Formula & Symmetry & System & experimental value & Functional & Remark & Result \\
\hline
CsCl-type zirconium cobalt & - & - & - & r²SCAN0 & - & m_spin(Zr) 0.42 Bohr magnetons; m_spin(Co) 1.89 Bohr magnetons \\
o-terbium manganite & - & - & a = 5.302, b = 5.856, c = 7.401 Å (orthorhombic distorted perovskite, single crystal, 300 K, Pbnm setting, diffraction, on the paper's own axes) & r²SCAN+U & - & a 5.845 angstrom; b-axis lattice constant 7.403 angstrom; c-axis lattice parameter 5.287 angstrom \\
rock-salt niobium carbide & - & - & a = 4.47 Å (face centered cubic) & RPBE & - & a 4.504 angstrom \\
tetragonal osmium dioxide & P4_2/mnm & - & volume = 10.75 Å³/atom (diffraction) & DFT (PBEsol) & - & volume 10.5 Å³ per atom \\
C15 CaAl2 & Fd-3m & - & volume = 21.49 Å³/atom (diffraction) & DFT (PBE) & - & volume 21.4 Å³ per atom \\
Ba3Ho2P4S16 & Pbcn & on the r2SCAN structure & - & G0W0 and the Bethe-Salpeter equation, for the lowest exciton, which may be dark or indirect & 4f levels left out & calculated optical gap E_opt 3.76 eV \\
orthorhombic Ba3ThSe7 & Imm2 & using the r2SCAN-rVV10 relaxed structure & - & G0W0 from HSE06 & - & calculated band gap E_g 2.51 eV \\
natisite-type Li2TiGeO5 & - & - & - & revPBE+D3 & of the electrons alone, at long wavelengths & index of refraction (n) 1.93; linear birefringence 0.0913 \\
half-Heusler hafnium nickel tin & F-43m & - & volume = 18.77 Å³/atom (diffraction) & PBE+D3 & - & volume 18.6 Å³ per atom \\
orthorhombic calcium metatantalate & Pnma & - & a = 11.068, b = 7.505, c = 5.378 Å (diffraction, on the paper's own axes) & revPBE & - & a 11.275 angstrom; b-axis lattice constant 7.615 angstrom; c-axis lattice parameter 5.468 angstrom \\
Ag2Mo2O7 & P-1 & - & - & BLYP & it relaxed far from the starting structure; of the electrons alone, at long wavelengths & index of refraction (n) 2.24; linear birefringence 0.214 \\
D019 yttrium trialuminide & P6_3/mmc & - & formation enthalpy = -185.6 kJ/mol, or -0.4809 eV/atom (Calvet calorimetry) & DFT (PBE) & - & formation enthalpy -0.44 eV/atom \\
α-lithium nitride & - & - & a = 3.665, c = 3.89 Å (Li3N type, hP4) & PBE0 & - & a 3.596 angstrom; c-axis lattice parameter 3.840 angstrom \\
Sc5Sn3 & P63/mcm & - & volume = 22.85 Å³/atom (diffraction) & HSE06 hybrid DFT & - & volume 23.3 Å³ per atom \\
chalcopyrite silver indium sulfide & I-42d & - & - & r²SCAN+rVV10 & - & energy required to separate the solid into free neutral atoms 3.55 eV/atom \\
zinc-blende indium phosphide & F-43m & - & volume = 25.27 Å³/atom (diffraction) & B3LYP & - & volume 26.8 Å³ per atom \\